Simulation summary

At the r2SCAN level, tetragonal IrNiSn<sub>4</sub> (space group P4/mmm) shows a density of states within about 0.2 eV of the Fermi level of 0.301 states/eV per atom. According to EAM (force field), tetragonal Ag<sub>2</sub>AuZr (space group I-4m2) (remark: doubtful: it relaxed to a cell whose proportions differ from the given one's by over 8%) has a bulk modulus of 117 GPa. At the r2SCAN+SOC level, Ca2RhAl3 (space group R-3m) shows an energy of formation of -0.6 eV/atom. According to r2SCAN, cubic C<sub>3</sub>NZr<sub>4</sub> (space group Pm-3m) has a phonon-limited resistivity at 300 K of 18 μΩ cm. According to r2SCAN, L12 HfPt3 (space group Pm-3m) has a density of states within about 0.2 eV of the Fermi level of 0.054 states/eV per atom. At the PBEsol level, tetragonal AgCu<sub>2</sub>I<sub>4</sub> (space group P-42m) (remark: without LO-TO splitting) shows a top optical phonon of 167 cm-1. According to HSE06, YTaO4 (space group Cmc21) has a calculated smallest direct gap of 5.415 eV. In the lab, YTaO4 (C2/c) shows an optical gap of 5.0 eV (single crystal, absorption edge from Tauc plots of polarized transmittance). According to HSE06, rhombohedral LuOPZn (space group R-3m) (keeping the LaZnPO lattice) has a calculated band gap of 1.5 eV. At the LDA level, Cu2MgGeSe4 (space group I-4) shows a volume of 22 Å³/atom. At the HSE12s level, tetragonal Al<sub>3</sub>CuNi<sub>4</sub> (space group P4/mmm) shows a calculated band gap of 0.0 eV. According to r2SCAN, cubic C<sub>4</sub>HfV<sub>3</sub> (space group Pm-3m) (remark: without LO-TO splitting) has a top optical phonon of 801 cm-1. At the GW (G0W0@HSE06) level, rhombohedral Cd<sub>2</sub>O<sub>6</sub>SbY (space group R3) shows a calculated band gap of 4.1 eV. According to PBEsol, orthorhombic CN<sub>2</sub>V<sub>3</sub> (space group Amm2) has a longitudinal speed of sound in a polycrystal of 9.373 km/s, a transverse speed of sound in a polycrystal of 5.238 km/s and an elastic Debye temperature of 828.1 K. According to vdW-DF3-opt2, tetragonal KLiWO<sub>4</sub> (lithium potassium tungstate) (space group I-4) has a mean electron mass of 2.18 m_e. At the r2SCAN+SOC level, cubic FeMnNbSn (space group F-43m) shows a calculated smallest direct gap of 0.583 eV. At the r2SCAN level, AlVO4 (space group Cmcm) (remark: doubtful) shows a mean electron mass of 2.39 m_e. According to r2SCAN-L, trigonal MoO<sub>6</sub>RbTe (space group P312) has a volume of 17 Å³/atom. At the GW (G0W0@r2SCAN) level, Li5GaO4 (space group P2/m) shows a calculated smallest direct gap of 6.544 eV. According to PBEsol, LaScAuSi2 (space group I-4m2) has a resistivity times mean free path, ρλ (in the basal plane) of 30.02 10⁻¹⁶ Ω m², a resistivity times mean free path, ρλ (along c) of 15.10 10⁻¹⁶ Ω m², a Poisson's ratio (Hill average) of 0.277, a longitudinal speed of sound in a polycrystal of 4.882 km/s, a transverse speed of sound in a polycrystal of 2.712 km/s and an elastic Debye temperature of 330.9 K. At the r2SCAN level, trigonal Al<sub>2</sub>GeIr<sub>2</sub> (space group P-3m1) shows a density of 10.89 g/cm³, a mean distance to the nearest neighbour of 2.501 Å, a lattice constant a of 4.153 Å, a lattice constant c of 5.215 Å and a mean distance from the Ir site to its 11 nearest neighbours of 2.675 Å. At the r2SCAN level, TlSe-type In<sub>0.5</sub>Ga<sub>0.5</sub>Se shows an energy of formation of -0.6 eV/atom. According to PET-OMat-S (machine-learned potential), orthorhombic MgS<sub>2</sub>SeZn<sub>2</sub> (space group Imm2) has a shear modulus (Hill average) of 25.23 GPa, a Young's modulus (Hill average) of 66.29 GPa, a Poisson's ratio (Hill average) of 0.314, a longitudinal speed of sound in a polycrystal of 5.012 km/s, a transverse speed of sound in a polycrystal of 2.610 km/s and an elastic Debye temperature of 309.0 K. According to rVV10, monoclinic AsBrS (space group P2<sub>1</sub>/m) has a highest zone-centre vibration of the computed cell of 309.7 cm⁻¹. At the PBEsol+SOC level, MgTiZn6 (space group P4/mmm) shows a density of states within about 0.2 eV of the Fermi level of 0.612 states/eV per atom.